Simulation summary

ordered Sn0.25Si0.25Ge0.5 [P3m1, #156] was studied in LDA, where its electronic density of states near the Fermi level (within about 0.2 eV) equals 0.100 states/eV per atom.

Within GGA-PBEsol, SrCa3Ag [Pm-3m, #221] (remark: doubtful) is found to have an electronic density of states near the Fermi level (within about 0.2 eV) of 1.204 states/eV per atom.

TaVGa2 [Amm2, #38] (under biaxial strain of +0.8% in the (001) plane) was studied in r²SCAN, where its electronic density of states near the Fermi level (within about 0.2 eV) equals 0.324 states/eV per atom and its mean Fermi velocity ⟨vF⟩ equals 3.509 10⁵ m/s.

Within GGA-PBEsol, Y4Te3Se4 [C2/m, #12] is found to have a VRH shear modulus G of 24.86 GPa, a Hill-averaged Young's modulus of 63.87 GPa, an ω_max(Γ) of the simulation cell of 206.7 1/cm, a VRH Poisson's ratio of 0.285, a longitudinal sound velocity vl (polycrystalline) of 3.861 km s⁻¹ and a vt (polycrystal) of 2.118 km s⁻¹.

Cd2OTe [I-42d, #122] was studied in HSE06 (remark: without LO-TO splitting), where its maximum zone-center phonon frequency (no LO-TO splitting) equals 406 1/cm.

Within r²SCAN, Ga2AlBSb4 [P3m1] (+2% biaxial strain in the (0001) plane) is found to have a minimum optical phonon frequency ω_min at the Γ point (imaginary modes negative) of 40.80 1/cm.

AlSb (aluminum antimonide) [P4_2/mnm, #136] was studied in HISS, where its volume per atom equals 30.5 A^3/atom. Experimentally, AlSb (F-43m) has a volume of 28.86 Å³/atom (diffraction).

Within GGA-PBEsol, Cs3Au2I [Immm, #71] (-2% strain applied along the [001] axis) is found to have a calculated electronic band gap of 2.67 eV.

TiNbAu [P4/nmm] was studied in r²SCAN+SOC, where its electronic density of states near the Fermi level (within about 0.2 eV) equals 0.867 states/eV per atom.

WTi5C4Si2 [P3m1, #156] was studied in AM05, where its electronic density of states near the Fermi level (within about 0.4 eV) equals 0.311 states/eV per atom.

Within rMS-RPBEl, Hf4Ta4SiGe3 [Amm2, #38] (remark: doubtful: it includes the strain energy of another functional's geometry) is found to have a formation energy per atom of -0.61 eV per atom.

Within HISS, Pb4MgS5 [R-3m] is found to have a calculated Eg (direct) of 1.238 eV.